DFT results

| Formula | Symmetry | System | measured | Method | Remark | Result |
|---|---|---|---|---|---|---|
| TiOCl | No. 59 | nanosheet, 1 layer thick | - | rVV10 | - | cleavage energy Ecl 0.29 J/m^2 |
| SrS | - | slab cut parallel to the (001) plane, ~12 Å thick, outermost Sr replaced by Ba | - | revPBE | - | electron affinity χ 1.38 eV |
| Sc2Ni2Sn (100) surface | No. 127 | 3.6 Å thin film | - | DFT (r2SCAN) | doubtful: it includes the strain energy of another functional's geometry | γ_surf 1.55 J/m^2 |
| SnCuO2 | P4mm | - | - | PBE+D3(BJ) | - | D(E) averaged from about 0.2 eV below to about 0.2 eV above EF 0.386 states/eV per atom; Fermi velocity averaged over the Fermi surface 3.477 10⁵ m/s |
| monoclinic HfO2 | P21/c | (001) surface, 7.9 Å film | HfO2 (phase not stated): electron affinity 2.5 eV | DFT-PBE | - | electron affinity χ 2.80 eV |
| KAgIn2Se4 | I-4 | - | - | PW91 | - | volume per atom 32.1 Å³/atom |
| CoPtSi2 (010) surface | No. 26 | 5.9 Å thin film | - | DFT-PBEsol | - | D(E) averaged from about 0.2 eV below to about 0.2 eV above EF 0.467 states/eV per atom |
| TaGe2Sb | No. 160 | - | - | PET-MAD-S 1.6 (machine-learned potential) | - | volume per atom 20.9 Å³/atom |
| WSiGe (010) surface | No. 59 | 8.1 Å thin film | - | DFT (LDA) | - | D(E) averaged from about 0.2 eV below to about 0.2 eV above EF 0.718 states/eV per atom |
| CaBrCl | P2/m | (110) surface, 10.6 Å film | - | DFT (LDA) | - | electron affinity χ 2.47 eV |
| InCu3O2 (0001) surface | No. 166 | 9.8 Å thin film | - | DFT-PBE | - | electron affinity χ 4.30 eV |
| cubic Laves phase CaPt2 | - | substitutional In on the Pt site, 1/16 substitution | - | DFT (r2SCAN) | - | energy of substitution 0.46 eV |
| tetragonal SrTiO3 | I4/mcm | - | volume 11.84 Å³/atom (diffraction) | DFT (r2SCAN) | - | volume per atom 11.9 Å³/atom |
| MnFe6 (100) surface | No. 12 | 4.4 Å thin film | - | DFT-PBE | - | average distance from each atom to its closest neighbor 2.420 Å; film thickness measured between the outermost atomic centers 3.661 Å; minimum interatomic distance 2.376 Å |
| LiPSe2 | No. 9 | neutral vacant Se site (2-fold site), +2.4% biaxial epitaxial strain on (100) (ordered-phase indexing), 32-atom simulation cell, elemental phases as reference | - | SevenNet-0 (machine-learned potential) | - | formation energy E_f 0.48 eV |
| MgZnO2 | Pmc21 | - | - | MACE-MPA-0+D3(BJ) (machine-learned potential) | - | volume per atom 12.0 Å³/atom |